SnTi2Te3Se3 in P3m1
functional: rev-vdW-DF2
density of states within about 0.2 eV of the Fermi level: 0.465 states/eV per atom

Ba2MnTeO6 in #225
functional: MS2
largest spin moment on one atom: 4.463 μB
experiment: ordered moment 4.34 μB (for Mn, 2.1 K, neutron powder diffraction)

VRu4Ge3 in #139
functional: SCAN
net magnetic moment: 0.11 μB/atom

RbCd2Zn2As3 in #115
functional: DFT (r2SCAN)
calculated band gap: 0.58 eV

Fe3CoN4 in #215
functional: rSCAN
calculated band gap: 0.00 eV

NiCu4In3 in #156
functional: DFT (PBEsol)
volume: 16.0 Å³/atom

MnRh2Ga4 in #123
functional: SevenNet-l3i5 (machine-learned potential)
volume: 15.2 Å³/atom

Rh6PdCu in #12, +1.5% biaxial strain in (001), no Poisson relaxation
functional: DFT (PBEsol)
density of states within about 0.4 eV of the Fermi level: 1.407 states/eV per atom
energy relative to the unstrained cell: 11.15 meV/atom
mean in-plane stress, positive in tension: 8.412 GPa

Ta8Ge in #139
functional: DFT (r2SCAN)
volume: 17.7 Å³/atom

In2SnGeS4 in P2/m
functional: DFT (r2SCAN)
mean distance from the S site to its 6 nearest neighbours: 2.811 Å

C3H6N8 in #2, at a pressure of 1 GPa
functional: DFT (r2SCAN)
remark: doubtful
hole mass (harmonic mean over directions): 2.983 m_e

CaCoNiGa2 in #131
functional: MACE-MPA-0 (machine-learned potential)
lowest optical phonon at the zone centre (negative if imaginary): 59.57 cm⁻¹

AgCuBi in I4/mmm, -2.4% uniaxial strain along [100]
functional: PET-MAD-S 1.6 (machine-learned potential)
volume: 20.0 Å³/atom

B2 TiRu
functional: DFT (r2SCAN)
elastic constant C44: 93.60 GPa
Poisson's ratio (Hill average): 0.279
longitudinal speed of sound in a polycrystal: 6.733 km/s
transverse speed of sound in a polycrystal: 3.726 km/s
elastic Debye temperature: 507.9 K

rock salt CoO, biaxial ε∥ = +1.6%, (110) plane
functional: PET-OMat-S (machine-learned potential)
remark: not the ground state
energy relative to the unstrained cell: 4.122 meV/atom
mean in-plane stress, positive in tension: 4.073 GPa

In3BAs4 in #44
functional: PET-MAD-S 1.6 (machine-learned potential)
volume: 25.3 Å³/atom

chalcopyrite CuAlS2 in I-42d
functional: mBJ
remark: doubtful: the result may have an error that comes from the set-up or the analysis
mean electron effective mass: 0.36 m_e
experiment: electron mass 0.12 m_e (single crystal, exciton reflectivity analysis)

Na2PtS2 in Immm, +1.6% uniaxial strain along [010], other dimensions held
functional: DFT (PBEsol)
remark: doubtful
mean electron effective mass: 0.40 m_e

TlBr2I in P63/mmc
functional: DFT (PBEsol)
volume: 47.4 Å³/atom

Xe in #194
functional: r2SCAN+D3(BJ)
remark: without LO-TO splitting
highest zone-center phonon frequency: 41 cm-1

C5H4As2O3Se2 in #2, at a pressure of 2 GPa
functional: r2SCAN+D3(BJ)
mean electron effective mass: 1.43 m_e

Sc2AuSi3 in #187
functional: DFT (PBEsol)
density: 6.166 g/cm³
mean distance to the nearest neighbour: 2.571 Å
lattice constant a: 4.177 Å
lattice constant c: 6.614 Å
mean distance from the Si site to its first shell of neighbours: 2.777 Å

TiCo6Ge6 in P6/mmm
functional: vdW-DF
volume: 13.9 Å³/atom

Ag4HgGe2S7 in #9
functional: hybrid DFT (HSE06)
calculated band gap: 1.69 eV